According to MACE-MPA-0 (machine-learned potential), Os2B3 (space group P63/mmc) has a V/N of 9.5 Å3/atom.
According to rigid-ion Morse (force field), Sr4Zr3SnO12 (space group P4/mmm) (at 2 GPa) has a V/N of 14.0 Å3/atom.
According to PBEsol, TiMn2Ga (space group P4/mmm) (remark: doubtful) has a V/N of 12.6 Å3/atom.
At the PBEsol level, Ti4GeN2 (space group Cmcm) (under uniaxial strain of +3% in the [100] direction) shows a V/N of 12.2 Å3/atom.
According to PET-OMat-S (machine-learned potential), FeBi2O6 (space group Pnnm) (under 10 GPa pressure) has a V/N of 12.8 Å3/atom.
At the r2SCAN level, BeCu2SnSe4 (space group C2) shows a V/N of 21.6 Å3/atom.
According to BLYP, PtPdGeSi (space group Pm) has a V/N of 17.4 Å3/atom.
According to optB88-vdW, InGaAsSb (space group P4/mmm) (under 1.5 GPa pressure) has a V/N of 24.6 Å3/atom.
At the SevenNet-0 (machine-learned potential) level, Fe2Co5 (space group R-3m) shows a V/N of 10.3 Å3/atom.
At the rSCAN level, chalcopyrite magnesium silicon diphosphide (under uniaxial strain of +1% in the [100] direction) shows a V/N of 20.8 Å3/atom. In experiments on unstrained MgSiP2 (I-42d), the volume is 20.65 Å³/atom (diffraction).
At the PBEsol level, B7As3Sb4 (space group R3) shows a V/N of 16.0 Å3/atom.
According to PBEsol, CaPt2GaPb (space group P4/nmm) ((001) plane strained biaxially by -1.6%) has a V/N of 20.4 Å3/atom.